crystal	symmetry	system	method	result	expt.
ZrAl2PbO6	I-42m	at 5 GPa	DFT-PBEsol	a 5.167 Å; cell parameter along the c axis 7.545 Å; density ρ 7.393 g cm⁻³; mean nearest-neighbour (NN) spacing 1.981 Å; mean distance between the lead site and the 20 closest atoms 2.867 Å	-
SnTiSr2O6	Pmm2	at 5 GPa	DFT-PBEsol	a 3.946 Å; length of lattice vector b 7.855 Å; cell parameter along the c axis 3.959 Å; density ρ 5.925 g cm⁻³; mean nearest-neighbour (NN) spacing 2.083 Å; minimum distance from Sn to its nearest neighbors 1.973 Å	-
Y2Ni2BiSb	R3m	-	DFT-PBEsol	a 4.475 Å; cell parameter along the c axis 21.94 Å; density ρ 8.196 g cm⁻³; mean nearest-neighbour (NN) spacing 2.705 Å; minimum distance from Y to its nearest neighbors 2.676 Å; longest Y bond length in the first coordination shell 3.181 Å	-
Ba2NbSnO6	P4/mmm	-2.25% biaxial strain in the (001) plane	DFT-PBEsol	a 4.055 Å; density ρ 6.998 g cm⁻³; mean nearest-neighbour (NN) spacing 2.197 Å	-
cubic SiP2	-	-	DFT-PBEsol	a 5.693 Å; density ρ 3.241 g cm⁻³; mean nearest-neighbour (NN) spacing 2.237 Å	a = 5.691 Å (diffraction)
Hf2ZrTiO8	Cm	+1.5% uniaxial strain along [001]	DFT-PBEsol	a 10.97 Å; length of lattice vector b 3.933 Å; cell parameter along the c axis 7.965 Å; density ρ 6.472 g cm⁻³; mean nearest-neighbour (NN) spacing 2.006 Å; minimum distance from Ti to its nearest neighbors 1.941 Å	-
Pd2GeSi	P2_1/m	+2.4% biaxial strain in the (001) plane	DFT-PBEsol	a 5.803 Å; length of lattice vector b 3.557 Å; cell parameter along the c axis 6.024 Å; density ρ 8.376 g cm⁻³; mean nearest-neighbour (NN) spacing 2.464 Å; minimum distance from Pd to its nearest neighbors 2.437 Å	-
Co6YCeB4	P6/mmm	+1.5% biaxial strain in the (0001) plane	DFT-PBEsol	a 5.030 Å; cell parameter along the c axis 5.892 Å; density ρ 8.050 g cm⁻³; mean nearest-neighbour (NN) spacing 2.207 Å; minimum distance from Y to its nearest neighbors 2.904 Å; longest Y bond length in the first coordination shell 2.946 Å	-
NbWHfN3	Imm2	at 16 GPa	DFT-PBEsol	a 3.019 Å; length of lattice vector b 4.322 Å; cell parameter along the c axis 9.362 Å; density ρ 13.52 g cm⁻³; mean nearest-neighbour (NN) spacing 2.131 Å; mean distance between the tungsten site and the 6 closest atoms 2.172 Å	-
AlInN2	P3m1	-3% uniaxial strain along [0001]	DFT-PBEsol	a 3.345 Å; cell parameter along the c axis 10.53 Å; density ρ 5.531 g cm⁻³; mean nearest-neighbour (NN) spacing 1.959 Å; minimum distance from Al to its nearest neighbors 1.859 Å; longest Al bond length in the first coordination shell 1.990 Å	-
hexagonal TiBaO3	P6_3/mmc	-2% uniaxial strain along [1-100]	DFT-PBE	a 5.685 Å; cell parameter along the c axis 14.10 Å; density ρ 5.811 g cm⁻³; mean nearest-neighbour (NN) spacing 2.140 Å; minimum distance from Ti to its nearest neighbors 1.951 Å; longest Ti bond length in the first coordination shell 2.011 Å	unstrained TiBaO3 (6-layer polytype, P63/mmc): a = 5.722 Å (single crystal); unstrained TiBaO3 (hexagonal, P63/mmc): density = 5.806 g/cm³
Ni4Pt3Ge3Si	P3m1	+0.8% biaxial strain in the (0001) plane	DFT-r2SCAN	a 3.930 Å; cell parameter along the c axis 11.71 Å; density ρ 11.30 g cm⁻³; mean nearest-neighbour (NN) spacing 2.417 Å; minimum distance from Ni to its nearest neighbors 2.292 Å; longest Ni bond length in the first coordination shell 2.844 Å	-
SnPb4Se5	I4/mmm	+1.6% uniaxial strain along [001]	DFT-PBE	a 4.370 Å; cell parameter along the c axis 31.44 Å; density ρ 7.425 g cm⁻³; mean nearest-neighbour (NN) spacing 3.087 Å; minimum distance from Se to its nearest neighbors 3.080 Å; longest Se bond length in the first coordination shell 3.202 Å	-
Zn3Mn	P6_3/mmc	-1% uniaxial strain along [1-100]	DFT-PBEsol	a 5.322 Å; cell parameter along the c axis 4.269 Å; density ρ 7.902 g cm⁻³; mean nearest-neighbour (NN) spacing 2.624 Å; minimum distance from Mn to its nearest neighbors 2.622 Å; longest Mn bond length in the first coordination shell 2.692 Å	unstrained Zn3Mn (ε', Ni3Sn type, P63/mmc): a = 2.75 Å (hcp subcell, metastable quenched phase)
HfRuSi4	Amm2	at 4 GPa	DFT-PBE	a 3.627 Å; length of lattice vector b 3.631 Å; cell parameter along the c axis 13.17 Å; density ρ 7.502 g cm⁻³; mean nearest-neighbour (NN) spacing 2.505 Å; mean distance between the ruthenium site and the 10 closest atoms 2.591 Å	-
KLaSTe	R3m	-	DFT-PBE	a 4.484 Å; cell parameter along the c axis 23.56 Å; density ρ 4.101 g cm⁻³; mean nearest-neighbour (NN) spacing 3.123 Å	-